DFT results

compound & space group & case & lab value & theory & result \\
\hline
3R-MoSe2 & R3m & As substituting for Se (site 1 of 2), under -0.75% of biaxial strain in the (0001) plane, 1 in 24 & MoSe2 (3-layer polytype, R3m): optical gap = 1.4 eV (nanostructure, 2 layers, 4 K, photoluminescence) & r²SCAN+D3(BJ)-ATM & calculated largest energy gap near the Fermi level 0.991 eV; calculated gap between the highest occupied and lowest unoccupied levels 0.000 eV \\
AlCu(001) surface & C2/m & 21.6 Å film & - & PBE & workfunction 4.41 eV \\
TiPtSe2Te2 & P3m1 & sheet, 1 layer & - & PBE+D3(BJ) & calculated bandgap energy 0.00 eV \\
Al$_2$NiTa(100) surface & I$\bar{4}$m2 & 3.8 Å film & - & PBE & workfunction 4.02 eV \\